At the rVV10 level, C28H24N2O4S4 (P-1, triclinic) shows an atomic volume of 10.0 Å³/atom. Experiment gives it a volume of 10.78 Å³/atom (296 K, diffraction).
According to vdW-DF2, MoV2Ge6 (C222, orthorhombic) has an atomic volume of 16.6 Å³/atom.